First-principles data

DFT-PBEsol gives cubic SrNbO3 ([001] axis strained uniaxially by +1%) (remark: doubtful) a density of states within about 0.2 eV of the Fermi level of 0.237 states/eV per atom.

In the lab, ZrN (Fm-3m) shows a volume of 11.99 Å³/atom (diffraction). rev-vdW-DF2 predicts that rock-salt ZrN has a volume of 12.0 Å³/atom.